Computed values

LDA predicts that orthorhombic Sr3ZrTi2O9 (space group Cmmm) (-2.25% isotropic strain within the (001) plane) has a conduction-band effective mass of 0.56 m_0.

PBE+D3(BJ) predicts that rhombohedral MgCuPBr (space group R3m) has a cell volume per atom of 20.0 Å^3/atom.

PBEsol gives hexagonal LaPd2 (space group P6/mmm) (-1% isotropic strain within the (0001) plane) a density of states N(E) averaged over approximately EF ± 0.2 eV of 0.642 states/eV per atom, a Fermi-surface average of vF of 4.054 10⁵ m/s and an average in-plane stress (tensile positive) of -1.858 GPa.

r2SCAN predicts that scheelite-type BaWO4 (space group I41/a) has a mass per unit volume of 6.322 g/cm3, a nearest-neighbor distance averaged over all atoms of 1.952 Å, a unit-cell edge length a of 5.653 Å, a c of 12.66 Å and a smallest separation between any tungsten atom and another atom of 1.794 Å. Experiment gives it a density of 6.4 g/cm³ (tetragonal) and a = 5.604, c = 12.708 Å (X-ray powder diffraction).